SiO₂ [Cmc2₁, No. 36], substitutional S impurity at the O site (site 5 of 5), S doping level: 3.12% by HSEsol (remark: doubtful: the cell isn't fully relaxed) -> theoretical max. energy gap near EF 6.142 eV, theoretical gap between the highest occupied and lowest unoccupied levels 6.142 eV [measured: undoped SiO2 (phase not stated): band gap 9.0 eV (indirect)]
Ag₂SeO₄ [Fddd, No. 70] by r2SCAN meta-GGA -> atomic volume 14.7 Å³ per atom [measured: volume 14.60 Å³/atom (diffraction)]